{"compound": "Hf5S8Se2", "space_group": "C2/m", "method": "r2SCAN+rVV10", "theoretical bandgap [eV]": 1.21, "experiment": "HfS1.6Se0.4 (alloy, P-3m1): band gap 1.73 eV (300 K, optical absorption edge)"}
{"compound": "monoclinic Cs3KAg2Sb2", "space_group": "Pm, No. 6", "method": "HSE06", "theoretical bandgap [eV]": 1.64}
{"compound": "(11-20) rhombohedral In2Al3P5 surface", "space_group": "R3m, No. 160", "system": "6.0 Å thin film", "method": "HSEsol", "theoretical bandgap [eV]": 1.25}
{"compound": "LaCoN3", "space_group": "C2/m", "system": "(010) surface, 6.0 Å film", "method": "r2SCAN+rVV10", "theoretical bandgap [eV]": 0.00}
{"compound": "Rb2PBr5", "system": "(100) film, about 12 Å thick (on the ordered crystal's own axes)", "method": "PBEsol", "theoretical bandgap [eV]": 2.25}
{"compound": "(100) tetragonal LaCu2InGe surface", "space_group": "P4/nmm, No. 129", "system": "8.5 Å thin film", "method": "GAM", "theoretical bandgap [eV]": 0.00}
{"compound": "MgCdHgS3", "system": "(010)-cut slab, approximately 8 Å in thickness, {100}-oriented with respect to the parent tetragonal axes", "method": "HISS", "theoretical bandgap [eV]": 2.91}
{"compound": "(100) orthorhombic Mg2ZnS2Se surface", "space_group": "Cmc21, No. 36", "system": "17.9 Å thin film", "method": "HISS", "theoretical bandgap [eV]": 4.30}